{"formula": "GaAlSb2", "sg": "P3m1", "case": "-0.5% biaxial strain in the (10-10) plane", "xc": "GGA-PBEsol", "lattice constant c [Å]": 21.12, "density [g/cm³]": 4.929, "mean distance to the nearest neighbour [Å]": 2.644, "shortest distance from Ga to its first shell of neighbours [Å]": 2.633, "longest distance from Ga to its first shell of neighbours [Å]": 2.653, "strain normal to the (10-10) plane [%]": 0.331}
{"formula": "Ga2Al2NP3", "sg": "No. 6", "xc": "GGA-PBE", "energy relative to the C2 order [meV/atom]": 1.043}
{"formula": "Li6CuZn", "sg": "No. 187", "xc": "GGA-PBEsol", "formation energy [eV per atom]": 0.00}
{"formula": "Zr2S3Se", "case": "freestanding sheet, +1.6% biaxial strain in its plane", "xc": "HSE06", "computed band gap [eV]": 1.81}
{"formula": "Zr2TaNbN4", "sg": "No. 187", "case": "+0.75% biaxial strain in the (11-20) plane", "xc": "GGA-PBE", "lattice constant a [Å]": 3.081, "lattice constant c [Å]": 11.24, "density [g/cm³]": 9.261, "mean distance to the nearest neighbour [Å]": 2.238, "shortest distance from Nb to its first shell of neighbours [Å]": 2.220, "longest distance from Nb to its first shell of neighbours [Å]": 2.232}
{"formula": "Na2PO8Br", "sg": "No. 143", "xc": "GGA-PBEsol", "density [g/cm³]": 1.462, "mean distance to the nearest neighbour [Å]": 1.691, "lattice constant a [Å]": 5.992, "lattice constant c [Å]": 10.41}
{"formula": "NaBiH6", "sg": "No. 148", "case": "-1.5% biaxial strain in the (0001) plane", "xc": "MACE-MPA-0 (machine-learned potential)", "volume [Å³ per atom]": 14.3}
{"formula": "BaSr2Zr3O9", "sg": "No. 123", "xc": "HSE06", "computed smallest direct gap [eV]": 5.167}
{"formula": "MnZn3", "sg": "No. 123", "xc": "GGA-PBEsol", "lattice constant a [Å]": 3.806, "lattice constant c [Å]": 3.610, "density [g/cm³]": 7.973, "mean distance to the nearest neighbour [Å]": 2.623}
{"formula": "LiAgNi2O4", "sg": "No. 10", "xc": "SCAN", "density of states within about 0.2 eV of the Fermi level [states/eV per atom]": 0.292, "spin polarisation near the Fermi level [%]": 99.97, "largest spin moment on one atom [μB]": 1.429}
{"formula": "SnSi3O8", "sg": "No. 42", "case": "at 4 GPa", "xc": "WC", "computed smallest direct gap [eV]": 3.254}
{"formula": "Sn5Ge", "sg": "No. 8", "case": "+1.2% biaxial strain in the (010) plane", "xc": "GGA-PBE", "density of states within about 0.4 eV of the Fermi level [states/eV per atom]": 0.131, "energy relative to the unstrained cell [meV/atom]": 1.984, "mean in-plane stress, positive in tension [GPa]": 0.729}
{"formula": "GaAl2BAs4", "sg": "No. 6", "xc": "HSE03", "computed smallest direct gap [eV]": 0.936}
{"formula": "MgCdF4", "sg": "Cmmm", "case": "+1% biaxial strain in the (001) plane, other dimensions held", "xc": "PET-MAD-S 1.6 (machine-learned potential)", "energy relative to the unstrained cell [meV/atom]": 1.616, "mean in-plane stress, positive in tension [GPa]": 1.950}
{"formula": "potassium niobate", "sg": "No. 221", "xc": "GGA-PBEsol", "volume [Å³ per atom]": 12.7, "observed": "KNbO3 (P4mm): volume 12.98 Å³/atom (diffraction)"}
{"formula": "Pd5IrGeSi2", "sg": "Amm2", "case": "-1.5% biaxial strain in the (010) plane", "xc": "r²SCAN", "longest distance from Si to its first shell of neighbours [Å]": 2.804, "strain normal to the (010) plane [%]": 2.050}
{"formula": "Sn2SSe", "sg": "No. 166", "case": "on the lattice of Pb2SSe", "xc": "PET-OMat-S (machine-learned potential)", "remark": "without LO-TO splitting", "highest zone-center phonon [cm⁻¹]": 157}
{"formula": "BaSrZr2O6", "sg": "No. 44", "case": "-1% biaxial strain in the (010) plane", "xc": "revPBE", "remark": "doubtful: it includes the strain energy of another functional's geometry", "energy relative to the unstrained cell [meV/atom]": 14.34}
{"formula": "NaLiNb2O6", "sg": "R3", "case": "-1.5% biaxial strain in the (11-20) plane", "xc": "GGA-PBEsol", "lattice constant c [Å]": 14.60, "density [g/cm³]": 4.441, "mean distance to the nearest neighbour [Å]": 1.951, "shortest distance from Li to its first shell of neighbours [Å]": 2.140, "longest distance from Li to its first shell of neighbours [Å]": 2.268, "strain normal to the (11-20) plane [%]": 0.983}
{"formula": "NbRhCoAg", "sg": "Pmmm", "case": "+3% biaxial strain in the (001) plane", "xc": "r²SCAN", "volume [Å³ per atom]": 14.8}
{"formula": "SnGeO4", "sg": "No. 31", "case": "+2% biaxial strain in the (010) plane", "xc": "vdW-DF-cx", "energy relative to the unstrained cell [meV/atom]": 5.366, "mean in-plane stress, positive in tension [GPa]": 4.123}
{"formula": "bismuth telluroiodide", "case": "freestanding sheet, -1% biaxial strain in its plane", "xc": "BLYP", "energy relative to the unstrained cell [meV/atom]": 1.084, "mean in-plane stress, positive in tension [N/m]": -0.351}
{"formula": "hcp Ir", "sg": "P63/mmc", "xc": "optB88-vdW", "density of states within about 0.2 eV of the Fermi level [states/eV per atom]": 1.259}
{"formula": "rock-salt barium oxide", "sg": "No. 225", "xc": "GGA-PBE", "volume [Å³ per atom]": 21.6}